DFT results

With DFT-PBEsol, we obtain for LaRh3B (Pm-3m) (remark: doubtful) a density of states within about 0.4 eV of the Fermi level of 0.537 states/eV per atom.
With SCAN, we obtain for Hf3Ti3NiAl2 (Amm2) (remark: doubtful: it includes the strain energy of another functional's geometry) an energy of formation of -0.33 eV per atom.
Calculations on the (11-20) surface of GaAlNP (P3m1) (3.5 Å film) with DFT (LDA) yield an electron affinity of 3.39 eV.
With MACE-MPA-0+D3(BJ) (machine-learned potential), we obtain for ordered Hf0.5Ti0.5O2 (Pmc2_1) an energy of formation of -3.34 eV per atom. In the lab, HfTiO4 (orthorhombic alpha-PbO2 type, disordered, Pbcn) shows a formation enthalpy of -2034 kJ/mol, or -3.513 eV/atom (powder, 298 K, oxide-melt solution calorimetry with tabulated oxide enthalpies).